Calculated properties

At the DFT-r2SCAN level, ZnCaSbH (P4/nmm, tetragonal) shows a formation energy of -0.60 eV per atom.
At the PBE0 level, RbB$_{2}$F$_{7}$ (C2, monoclinic) shows a volume of 18.5 Å³ per atom.
At the DFT-HSE06 level, IrPS (Pca2$_{1}$, orthorhombic) shows a calculated least direct gap of 3.37 eV, a calculated band gap with spin-orbit coupling of 2.47 eV, a density of 9.45 g/cm³ and an energy above competing phases of -229 meV/atom. Experiment gives IrPS (pyrite type) a density of 9.4 g/cm³ (298 K, X-ray density).
At the r2SCAN+rVV10 level, K2MgPb (Cmcm) shows a density of 3.29 g/cm³ and a cohesive energy of 1.92 eV/atom.
According to r2SCAN+rVV10, MnCsAs (P4/nmm, tetragonal) has a formation energy of -0.68 eV per atom.
At the PBEsol, for the best-conducting or the mean polarisation level, half-Heusler MgNiSb (F-43m) (wavelength: 250, thickness: 10) (remark: above a zero of ε1 at 1.64 eV that is too damped to count) shows an energy of the lowest plasmon for the best-conducting or the mean polarisation of 15.17 eV.
According to DFT-PBEsol, IrAsSe (P2$_{1}$3, cubic) has a mean width of the phonons, as a share of their frequency, at 300 K by the Boltzmann equation in PBEsol of 0.2 %, a lattice thermal conductivity in its worst direction at 300 K by the Boltzmann equation in PBEsol of 28.22 W/(m K), a ratio of the best direction's lattice thermal conductivity to the worst's at 300 K by the Boltzmann equation in PBEsol of 1.00, a lattice thermal conductivity in its best direction at 300 K by the Boltzmann equation in PBEsol of 28.22 W/(m K), a free path beyond which half of the heat is carried at 300 K by the Boltzmann equation in PBEsol of 168.6 nm and a mean lattice thermal conductivity with one isotope of each element at 300 K by the Boltzmann equation in PBEsol of 29.08 W/(m K).
According to DFT-r2SCAN, bismuth scandate (R3c, rhombohedral) has an energy above competing phases of 27 meV/atom.
At the rev-vdW-DF2 level, LiBiTe2 (P-3m1) shows a volume of 29.3 Å³ per atom.
At the DFT-r2SCAN level, TaNS (R-3m, rhombohedral) shows an electronic permittivity of 9.71, a lowest optical vibration at Γ of 94 cm⁻¹, a highest vibration at Γ, with the longitudinal shift of 639 cm⁻¹ and a mean frequency of the polar vibrations of 256 cm⁻¹.
At the rev-vdW-DF2 level, PbFCl-type CaHCl (P4/nmm) shows a volume of 16.3 Å³ per atom. Measurements on it find a volume of 16.96 Å³/atom (diffraction).
According to r2SCAN+rVV10, K$_{2}$RbTe$_{3}$ (Cmcm, orthorhombic) has a width of the clear window above the lowest plasmon of 0.00 eV, a width of the hyperbolic range of photon energy of 2.79 eV, a chroma C* of 0.00, a lightness L* of 69, a redness a* of 0.00 and a yellowness b* of 0.00.